Simulation summary

compound & symmetry & case & experiment & functional & volume [Å³/atom] \\
\hline
CaZnBr2 & R-3m & - & - & WC & 36.1 \\
CrTi$_2$Mg & P4/mmm, No. 123 & - & - & DFT-HSE06 & 16.7 \\
ZnAg$_2$SiO$_4$ & Pc, No. 7 & -1% uniaxial strain parallel to [001] & unstrained ZnAg2SiO4 (Pc): volume = 12.98 Å³/atom (diffraction) & DFT-PBEsol & 12.8 \\
AlGa$_2$BSb$_4$ & P$\bar{4}$2m, No. 111 & - & - & PET-OMat-S (machine-learned potential) & 26.9 \\
SnLiRbCl$_6$ & P312, No. 149 & at p = 1 GPa & - & PET-OMat-S (machine-learned potential) & 29.3 \\
In$_2$Ti$_6$ON & Fm$\bar{3}$m, No. 225 & - & - & DFT-PBEsol & 14.3 \\
CdPtY$_2$ & Fm$\bar{3}$m, No. 225 & - & - & DFT-PBEsol & 22.4 \\
InAuTi & F$\bar{4}$3m, No. 216 & - & - & DFT-PBEsol & 20.3 \\
Ru$_2$LaBaGe$_2$ & P4mm, No. 99 & - & - & BEEF-vdW & 25.0 \\
Zn$_3$CdO$_4$ & P$\bar{4}$m2, No. 115 & +0.5% uniaxial strain parallel to [001] & - & MACE-MPA-0 (machine-learned potential) & 13.5 \\
ZnCdTe$_2$ & Pmm2, No. 25 & (001) biaxial strain, ε = -2% & - & DFT (LDA) & 29.8 \\
silver metavanadate & Cm, No. 8 & - & AgVO3 (C2/c): volume = 14.08 Å³/atom (diffraction) & PET-OMAD-S (machine-learned potential) & 18.0 \\
sodium lanthanum sulfide & R$\bar{3}$m, No. 166 & - & - & DFT-PBEsol & 24.8 \\
Ag$_3$ZnBa & I4mm, No. 107 & - & - & r2SCAN+SOC & 23.9 \\
SrInO3 & Pm-3m & - & - & TPSS & 14.6 \\
Ag2GeTe2S & Cmc21 & - & - & DFT-r2SCAN & 28.0 \\
NiPtFe & I4mm, No. 107 & (110) biaxial strain, ε = +0.8% & - & DFT-PBEsol & 12.5 \\
Mo$_2$TaC & P6$_3$/mmc, No. 194 & - & - & DFT-HSE06 & 13.9 \\
Au$_2$Co$_2$Mo & P$\bar{3}$m1, No. 164 & - & - & OFR2 & 14.4 \\
CuGe$_2$P$_3$ & Imm2, No. 44 & - & - & AM05 & 19.4 \\
Mg$_3$Pt$_2$Rh & P4/mmm, No. 123 & - & - & optB88-vdW & 15.7 \\
rubidium tetrachloromanganate(II) & I4/mmm, No. 139 & - & volume = 29.40 Å³/atom (diffraction) & MACE-MPA-0 (machine-learned potential) & 30.5 \\
AlTa$_2$ & P$\bar{6}$2m, No. 189 & - & - & PET-MAD-S 1.6 (machine-learned potential) & 17.3 \\
SnHgNa$_2$SeS$_3$ & P1, No. 1 & - & - & SevenNet-0 (machine-learned potential) & 28.9 \\